With DFT-PBE, we obtain for a 2D sheet of TiHfSe₂Te₂ (remark: doubtful) a work function of 4.94 eV. With DFT-PBEsol, we obtain for magnesium cadmium zinc oxide (MgCdZn₂O₄) (P3m1, trigonal) (-3% uniaxial strain along [1-100]) a lattice constant a of 3.250 Å, a lattice constant c of 21.84 Å, a density of 5.394 g/cm³, a mean distance to the nearest neighbour of 1.986 Å, a shortest distance from Mg to its first shell of neighbours of 1.955 Å and a longest distance from Mg to its first shell of neighbours of 1.990 Å. Calculations on NbNF (Cmmm, orthorhombic) with DFT-PBEsol yield a formation energy of -1.53 eV per atom. Calculations on Ge3Si (P-6m2) with PBE0 yield a calculated band gap of 1.42 eV. With DFT-r2SCAN, we obtain for pyrophanite (MnTiO3) (R-3) a volume of 10.8 Å³ per atom. As measured, it has a volume of 10.89 Å³/atom (diffraction). Calculations on tetragonal barium titanium oxide (P4mm, tetragonal) (-1% biaxial strain in the (100) plane) with PBE0 yield a calculated band gap of 4.09 eV. As measured, unstrained BaTiO3 (tetragonal, P4mm) has a band gap of 3.3 eV. Calculations on Pb3SnTi2O9 (P4mm) with MACE-MPA-0 (machine-learned potential) yield a formation energy of -2.16 eV per atom. Calculations on EuCo9Si2 (I41/amd) with PBE+U yield a formation energy of -0.19 eV per atom. Calculations on LiAsBr₄ (C2/m, monoclinic) with PBE+D3(BJ) yield a lattice constant a of 12.63 Å, a lattice constant b of 3.798 Å, a lattice constant c of 6.636 Å, a density of 4.236 g/cm³, a mean distance to the nearest neighbour of 2.658 Å and a β of the conventional cell of 98.63 °. Calculations on wurtzite beryllium telluride (+1.5% uniaxial strain along [11-20], other dimensions held) with DFT (LDA) yield a calculated band gap of 1.89 eV. In experiments on unstrained BeTe (zincblende, F-43m), the band gap is 2.7 eV. Calculations on α-quartz silicon(IV) oxide (P3₁21, trigonal) (-1% biaxial strain in the (0001) plane) with PBE+D3(BJ) yield a volume of 12.4 Å³ per atom. Experiment gives unstrained SiO2 (P3221) a volume of 12.56 Å³/atom (diffraction). With DFT-PBE, we obtain for Cu7In3 (C2) (+2% uniaxial strain along [010], other dimensions held) (remark: doubtful) a uniaxial stress, positive in tension of 2.619 GPa. Calculations on hafnium zirconate (HfZrO₄) (P4̄m2, tetragonal) (+3.6% biaxial strain in the (001) plane) with HSE06@PBE yield a calculated smallest direct gap of 5.641 eV. With DFT (LDA), we obtain for BeCdNCl (P3m1) (at 10 GPa) a volume of 14.4 Å³ per atom. With DFT-PBE, we obtain for In6PAs2Sb3 (Cm) a volume of 26.7 Å³ per atom. Calculations on Zn₂PBr (R3m, rhombohedral) (+2% biaxial strain in the (0001) plane) with PBE+D3(BJ) yield a lattice constant a of 4.065 Å, a lattice constant c of 20.13 Å, a density of 4.179 g/cm³, a mean distance to the nearest neighbour of 2.379 Å, a shortest distance from Br to its first shell of neighbours of 2.662 Å and a longest distance from Br to its first shell of neighbours of 2.662 Å.